{"formula": "PbCaSn2O6", "sg": "P4/mmm, tetragonal", "xc": "MACE-MPA-0 (machine-learned potential)", "remark": "without LO-TO splitting", "highest zone-center phonon [cm⁻¹]": 752}
{"formula": "Mg3ZnO4", "sg": "Cmmm", "xc": "DFT (PBEsol)", "remark": "without LO-TO splitting", "highest zone-center phonon [cm⁻¹]": 557}
{"formula": "PtNi3Ge4", "sg": "Pm, monoclinic", "xc": "DFT (PBE)", "remark": "without LO-TO splitting", "highest zone-center phonon [cm⁻¹]": 267}
{"formula": "In2BP2As", "sg": "I-4m2, tetragonal", "xc": "MACE-MPA-0 (machine-learned potential)", "remark": "without LO-TO splitting", "highest zone-center phonon [cm⁻¹]": 444}
{"formula": "A-type La2O3", "case": "+0.75% biaxial strain in the (0001) plane", "experiment": "unstrained La2O3 (P-3m1): highest zone-centre phonon = 408 cm⁻¹ (single crystal, Raman spectroscopy)", "xc": "DFT (PBEsol)", "remark": "without LO-TO splitting", "highest zone-center phonon [cm⁻¹]": 437}
{"formula": "ordered MnTe0.5Se0.5", "sg": "P3m1, trigonal", "xc": "MACE-MPA-0 (machine-learned potential)", "remark": "without LO-TO splitting", "highest zone-center phonon [cm⁻¹]": 212}
{"formula": "ScBi2FeO6", "sg": "R3", "case": "+0.75% uniaxial strain along [0001]", "xc": "DFT (PBEsol)", "remark": "not the ground state; without LO-TO splitting", "highest zone-center phonon [cm⁻¹]": 631}
{"formula": "ordered Sn0.1Si0.4Ge0.5", "sg": "I-4m2, tetragonal", "case": "-1.2% biaxial strain in the (001) plane", "xc": "DFT (PBE)", "remark": "without LO-TO splitting", "highest zone-center phonon [cm⁻¹]": 392}
{"formula": "AuGaSe2", "sg": "R3m, rhombohedral", "xc": "DFT (PBE)", "remark": "without LO-TO splitting", "highest zone-center phonon [cm⁻¹]": 226}
{"formula": "ordered Ge1.5Si1.5N4", "sg": "P-6, hexagonal", "case": "+1.5% biaxial strain in the (0001) plane, other dimensions held", "xc": "DFT (PBE)", "remark": "without LO-TO splitting", "highest zone-center phonon [cm⁻¹]": 923}
{"formula": "hcp Li", "sg": "P6_3/mmc, hexagonal", "xc": "RPBE", "remark": "without LO-TO splitting", "highest zone-center phonon [cm⁻¹]": 323}
{"formula": "Cd3MgCu2O6", "sg": "P31m, trigonal", "xc": "PET-OMat-S (machine-learned potential)", "remark": "without LO-TO splitting", "highest zone-center phonon [cm⁻¹]": 523}